When Sb8SeS11 (space group Pm) is calculated with LDA, the electron band mass is 0.45 m_0.
When the (11-20) surface of TiMoN2 (space group P-6m2) (5.7 Å film) is calculated with GGA-PBE, the work function is 3.99 eV.
When Al5P2As3 (space group R3m) is calculated with AM05, the theoretical direct gap E_g,dir is 2.038 eV.
When a (110) film of Sn (about 10 Å thick) is calculated with GGA-PBE, the mean density of states in a window of roughly ±0.2 eV centred on E_F is 0.558 states/eV per atom.
We ran GGA-PBEsol on the fcc Co(0 0 1) surface (13.9 Å slab) and found that its mean density of states in a window of roughly ±0.2 eV centred on E_F is 1.143 states/eV per atom, its spin polarization around the Fermi energy is -73.39 % and its highest spin moment of any atom is 1.840 Bohr magnetons.
We ran r²SCAN on NbWSe4 (space group C2/m) (remark: doubtful) and found that its mean density of states in a window of roughly ±0.4 eV centred on E_F is 0.428 states/eV per atom.
When the NiPdGe2(0 1 0) surface (space group Pmn21) (11.3 Å slab) is calculated with GGA-PBE, the mean density of states in a window of roughly ±0.2 eV centred on E_F is 0.457 states/eV per atom.
When Ga2Se2Te (space group R-3m) is calculated with PET-OMat-S (machine-learned potential) (remark: doubtful: it includes the strain energy of another functional's geometry), the formation enthalpy is -0.33 eV/atom.
We ran r²SCAN on the tetragonal HfO2(1 0 0) surface (7.1 Å slab) and found that its theoretical direct gap E_g,dir is 4.410 eV. Experimentally, bulk HfO2 (monoclinic, P21/c) has a smallest direct gap of 5.61 eV (powder, 300 K, diffuse reflectance).
We ran SevenNet-0+D3(BJ) (machine-learned potential) on the (100) surface of HfSnO4 (space group Cmmm) (10.3 Å film) and found that its E_surf is 1.24 J m⁻².
When chromium replacing niobium (CrNb) in NbWS4 (space group P-6m2) (1 in every 4 substituted) is calculated with PBE+D3(BJ), the mean density of states in a window of roughly ±0.4 eV centred on E_F is 0.301 states/eV per atom, the spin polarization around the Fermi energy is -20.70 %, the net spin magnetic moment per cell is 0.788 Bohr magnetons and the highest spin moment of any atom is 0.916 Bohr magnetons.
We ran MACE-MPA-0 (machine-learned potential) on InAl4P3As2 (space group Imm2) and found that its bulk modulus B_0 is 85 GPa.
When a neutral yttrium monovacancy (VY) in YScB2O6 (space group R-3) (40-atom supercell) is calculated with r2SCAN+rVV10, the net spin magnetic moment per cell is 3 Bohr magnetons and the highest spin moment of any atom is 0.303 Bohr magnetons.
When a neutral tantalum monovacancy (VTa) in pyrochlore Cd2Ta2O7 (relative to the pure elements, supercell of 44 atoms) is calculated with SevenNet-l3i5 (machine-learned potential), the E_form is 16.86 eV.
When a sheet of P-Cu2WS4 (3-layer) is calculated with PET-OMAD-S+D3(BJ) (machine-learned potential), the cleaving energy is 0.59 J m⁻².
We ran GGA-PBE on iron replacing titanium (FeTi) in orthorhombic BaTiO3 (1 in every 6 substituted) and found that its ΔE_sub is 6.34 eV.
We ran GGA-PBEsol on Cd4SSe3 (space group R3m) and found that its unit-cell edge length a is 4.259 angstrom and its c lattice constant is 41.77 angstrom.
We ran RPBE on a sheet of alpha-GeSe (space group Pnma) (4-layer) and found that its ionization potential is 4.47 eV. Experiment gives GeSe (orthorhombic (GeS-type, Pnma)) an ionisation energy of 5.47 eV (photoemission).
When MgZnBr4 (space group C2/m) is calculated with PET-OMAD-S+D3(BJ) (machine-learned potential), the bulk modulus B_0 is 26 GPa.
When TiCo3Al2 (space group Pmma) is calculated with optB86b-vdW, the magnetic moment per atom is 0.14 μB/atom.
We ran PBE+D3(BJ) on BiSbSeTe2 (space group P1) and found that its theoretical E_gap (HOMO-LUMO) is 0.060 eV.
When the Zr3WRu2Si3(0 1 0) surface (space group Amm2) (5.9 Å slab) is calculated with PET-MAD-S 1.6 (machine-learned potential), the E_surf is 2.57 J m⁻².
We ran WC on Ga3Al3As3SbP2 (space group P31m) and found that its theoretical width of the largest electronic gap close to E_F is 1.097 eV and its theoretical E_gap (HOMO-LUMO) is 1.097 eV.
We ran GGA-PBEsol on SnSi2Ge (space group Fmm2) and found that its bulk modulus B_0 is 64 GPa.